Computed values

crystal & space group & case & lab value & method & remark & result \\
\hline
ZnCdBr$_{4}$ & - & 2D slab, on the lattice of CdZnCl4 & - & revPBE & - & calculated minimum direct energy gap 3.530 eV \\
GaAlO3 & R3c & -1.2% biaxial strain in the (0001) plane & GaAlO3 (alloy, R-3c): band gap 6.45 eV (film, XPS energy-loss onset) & PBE0@PBE & - & calculated minimum direct energy gap 6.668 eV \\
Al3B5Sb8 & Pm & - & - & LDA & - & average volume per atom 20.7 Å^3/atom \\
GaAlSe3 & C2/m & -1% biaxial strain in the (001) plane & - & PBE & - & distance from aluminum to the furthest atom in its first coordination sphere 2.630 Å; strain component in the direction normal to (001) 0.473 % \\
c-boron phosphide & - & - & electron mass 0.67 m_e (zincblende, 300 K) & PBE+D3 & - & electron effective mass m* 0.31 m₀ \\
Mn$_{3}$CdTe$_{4}$ & P$\bar{3}$m1 & spins alternating (10-10) planes & - & vdW-DF-C09 & - & magnetic moment per atom 0.00 μB/atom \\
sulvanite-type NbCu$_{3}$Te$_{4}$ & - & - & a = 5.923 Å (powder) & PBEsol & - & crystal density 6.541 g/cm3; mean distance to the closest neighbouring atom 2.586 Å; cell length a 5.863 Å; mean bond length between the Te site and its 4 nearest neighbours 2.595 Å \\
LaLuCO & R3m & -3% uniaxial strain along [0001] & - & PBEsol & - & cell length a 3.583 Å; lattice parameter c 17.07 Å; crystal density 8.972 g/cm3; mean distance to the closest neighbouring atom 2.466 Å; shortest C–X distance (X in the first shell) 2.441 Å; distance from carbon to the furthest atom in its first coordination sphere 2.555 Å \\
Pt$_{2}$Sn$_{2}$S$_{7}$Se & P3m1 & -1.5% biaxial strain in the (0001) plane & - & PBE+D3(BJ) & - & electron effective mass m* 0.40 m₀ \\
Hg$_{2}$Cu$_{10}$Sb$_{4}$S$_{13}$ & I$\bar{4}$2m & +1% biaxial strain in the (001) plane & - & PBEsol & - & strain energy 0.902 meV per atom; avg. in-plane stress (+ = tension) 0.827 GPa \\
sanmartinite (zinc tungstate) & - & -1% uniaxial strain along [010] & unstrained ZnWO4 (P2/c): volume 11.03 Å³/atom (diffraction) & SevenNet-l3i5+D3(BJ) (machine-learned potential) & - & average volume per atom 11.3 Å^3/atom \\
Pt$_{3}$Ir$_{3}$Ti$_{2}$B$_{2}$ & P4mm & at 12 GPa & - & r2SCAN+SOC & - & electronic density of states near the Fermi level (within about 0.2 eV) 0.456 states/eV per atom \\
Ru2NbCN2 & Pm & - & - & MACE-MPA-0 (machine-learned potential) & - & E$_{f}$ 0.01 eV per atom \\
Ga5AlN6 & Cm & - & - & HSE06@PBE & - & calculated band gap 3.38 eV \\
W$_{2}$SeTe$_{3}$ & Imm2 & Imm2 order with 36% unlike pairs & - & rev-vdW-DF2 & - & average volume per atom 24.4 Å^3/atom \\
Ge2SnTiO6 & P4/mmm & - & - & PBEsol & - & E$_{f}$ -1.56 eV per atom \\
CuRu$_{4}$Ta$_{2}$Ti$_{3}$ & P4mm & - & - & MACE-MPA-0 (machine-learned potential) & - & C44 68.17 GPa; Poisson's ratio (Voigt–Reuss–Hill average) 0.342; longitudinal sound speed in the polycrystalline material 5.124 km/s; transverse sound velocity v$_{t}$ of the polycrystalline aggregate 2.512 km/s; Debye characteristic temperature from elastic data 340.2 K \\
Pd$_{3}$Ca$_{2}$SrO$_{6}$ & Cmmm & - & - & PBE & - & E$_{f}$ -1.59 eV per atom \\
Li2TaNbO6 & C2/c & - & - & HSEsol & doubtful: it includes the strain energy of another functional's geometry & energy difference ΔE with respect to the C2 ordered configuration -0.135 meV per atom \\
zinc metasilicate & Imm2 & -2% biaxial strain in the (010) plane & unstrained ZnSiO3 (C2/c): volume 11.05 Å³/atom (diffraction) & rigid-ion Morse (force field) & - & average volume per atom 8.9 Å^3/atom \\
In$_{3}$ZnCoCa & Cmcm & - & - & PBE & - & cell length a 4.314 Å; b 16.62 Å; lattice parameter c 7.255 Å \\
yttrium indium oxide & R32 & - & - & PBEsol & doubtful & directional harmonic mean hole mass ⟨1/m$_{h}$*⟩⁻¹ 1.918 m₀ \\
SnMg$_{2}$SiO$_{6}$ & R3 & +3.6% uniaxial strain along [0001] & - & PBE & - & average volume per atom 10.6 Å^3/atom \\
ZnCoO$_{2}$ & P1 & on the lattice of MnZnO2 & - & r2SCAN+rVV10 & - & magnetic moment per atom 0.00 μB/atom \\
ScAuSTe & R3m & on the lattice of AuAlSTe & - & optB86b-vdW & doubtful & electronic density of states near the Fermi level (within about 0.2 eV) 0.074 states/eV per atom \\
Hf3VSe8 & - & sheet & - & PBE & doubtful & calculated band gap 0.00 eV \\
Ga$_{3}$InAs$_{3}$Sb & Amm2 & +1.5% shear strain between [010] and [100] & - & SevenNet-0 (machine-learned potential) & - & lowest q = 0 optical phonon frequency ν$_{opt}$ (minus sign if imaginary) 49.70 cm-1 \\
BiTiO$_{3}$ & R$\bar{3}$ & - & - & SevenNet-0+D3(BJ) (machine-learned potential) & doubtful: it relaxed to a cell whose proportions differ from the given one's by over 8% & E$_{f}$ -2.15 eV per atom \\
MoW$_{2}$O$_{9}$ & Cmmm & - & - & PBE & - & average volume per atom 15.4 Å^3/atom \\
Ti$_{2}$ZrBa$_{3}$O$_{9}$ & Amm2 & +2% biaxial strain in the (100) plane & - & rigid-ion Morse (force field) & doubtful & strain energy 9.318 meV per atom; avg. in-plane stress (+ = tension) 5.304 GPa \\
D88 Zr$_{5}$Si$_{3}$ & - & - & volume 18.71 Å³/atom (diffraction) & PBE & - & average volume per atom 19.3 Å^3/atom \\
MoW$_{2}$N$_{3}$ & R32 & R32 order with 67% unlike pairs & - & PBEsol & - & cell length a 4.923 Å; lattice parameter c 8.573 Å; crystal density 14.00 g/cm3; mean distance to the closest neighbouring atom 2.169 Å \\